Simulation summary

Crystal  Space group  Theory  v_L [km/s]  Transverse sound velocity v_t [km/s]  Debye temperature [K]  measured
NaCl-type KBr  -  optB86b-vdW  3.16  1.76  169  longitudinal speed of sound = 3.051 km/s (rock salt, single crystal, 300 K, Hill average of single-crystal constants, ultrasonic pulse), transverse speed of sound = 1.685 km/s (NaCl structure, polycrystal, derived from elastic constants and density, VRH average), Debye temperature = 177 K (calorimetric, low-temperature limit)
corundum-type Ti2O3  -  PBEsol  8.65  4.36  671  longitudinal speed of sound = 8.535 km/s (α-Al2O3 type, 296 K, Hill average of single-crystal constants, ultrasonic pulse), transverse speed of sound = 4.529 km/s (α-Al2O3 type, 300 K, Hill average of single-crystal constants, ultrasonic pulse), Debye temperature = 674 K (corundum, calorimetric)
Ir3Ge7-type Mo3Sb7  -  RPBE  4.55  2.50  291  Debye temperature = 283 K (polycrystal, calorimetric, relaxation calorimetry)
α-V2C  -  RPBE  8.26  4.52  672  VC0.5 (alloy, orthorhombic, Pbcn): Debye temperature = 490 K (calorimetric)
Mn2SiO4  #62  r2SCAN  6.89  3.49  512  longitudinal speed of sound = 6.988 km/s (olivine, single crystal, 298 K, Hill average of single-crystal constants, resonance), transverse speed of sound = 3.636 km/s (olivine, single crystal, 298 K, Hill average of single-crystal constants, resonance), Debye temperature = 533 K (single crystal, from elastic constants, mean sound speed from measured single-crystal elastic constants)
BaMn2Sb2  #139  rVV10  3.31  1.76  193  Debye temperature = 202 K (tetragonal ThCr2Si2-type, calorimetric, heat capacity)
FeSi2  #64  r2SCAN+D3  8.90  5.45  781  Debye temperature = 630 K (0 K, calorimetric, heat capacity)
Ba6Ge25  #213  PBEsol  3.71  2.13  243  Debye temperature = 255 K (clathrate type-IX)
SmCrO3  Pnma  vdW-DF-cx  6.55  3.52  522  -
Nb3Ir  Pm-3n  PBE+D3  5.74  3.08  396  Debye temperature = 377 K (A15)
Si  -  r2SCAN+rVV10  9.03  5.42  654  longitudinal speed of sound = 8490 m/s (typical value), transverse speed of sound = 5.34 km/s, Debye temperature = 645 K (single crystal, 280 K)
Nb  -  rev-vdW-DF2  4.91  1.66  206  longitudinal speed of sound = 5100 m/s (bcc, 293 K), transverse speed of sound = 2.1 km/s (polycrystal, 293 K), Debye temperature = 277 K (from elastic constants, T to 0 K)